Bi3NbO7 (P-1) by GW (G0W0@r2SCAN) -> calculated Eg (direct) 3.96 eV, Z_VBM 0.76, quasiparticle residue at the bottom of the conduction band 0.79, calculated band gap with SOC 3.38 eV, calculated lowest direct bandgap including spin-orbit interaction 3.63 eV
KNpVO6 (C2) by HSE06 -> calculated Eg (direct) 3.64 eV
K2PrNpO6 (Fm-3m) by HSE06 (remark: 4f levels left out) -> calculated Eg (direct) 3.20 eV, calculated band gap with SOC 2.79 eV, calculated lowest direct bandgap including spin-orbit interaction 2.80 eV
Na₃Ce₂AcTe₆ (sodium cerium actinium telluride) (C2/m, monoclinic) by HSE06 -> calculated Eg (direct) 2.46 eV
K2SrSnSe4 (I-42m) by HSE06 -> calculated Eg (direct) 2.87 eV, calculated band gap with SOC 2.72 eV, calculated lowest direct bandgap including spin-orbit interaction 2.72 eV
LaTaRh2Sb2 (Pmn21) by r²SCAN -> calculated Eg (direct) 0.81 eV, calculated band gap with SOC 0.62 eV
KBrCl₃ (P1, triclinic) by HSE06 -> calculated Eg (direct) 3.63 eV, calculated band gap with SOC 3.53 eV
tri-α-PbO2-type ZnTa₂O₆ by HSE06 -> calculated Eg (direct) 4.73 eV, calculated band gap with SOC 4.61 eV, calculated lowest direct bandgap including spin-orbit interaction 4.67 eV [measured: band gap = 4.36 eV]
C16H16N4OS (P-1) by r2SCAN+rVV10 -> calculated Eg (direct) 2.41 eV
LaCmS₃ (Pnma, orthorhombic) by HSE06 -> calculated Eg (direct) 1.66 eV, calculated band gap with SOC 1.57 eV
Cu₂GaCrO₄ (copper gallium chromium oxide) (P3̄m1, trigonal) by HSE06 -> calculated Eg (direct) 2.93 eV [measured: Cu2GaCrO4 (alloy, 3-layer polytype, R-3m): smallest direct gap = 3.13 eV (film, 300 K, transmittance)]
MgZnO2 (P3m1) by HSE06 -> calculated Eg (direct) 3.59 eV, calculated band gap with SOC 3.58 eV [measured: Mg0.5Zn0.5O (alloy): band gap = 4.5 eV (film); MgZnO2 (alloy, P63mc): band gap = 4.5 eV (film)]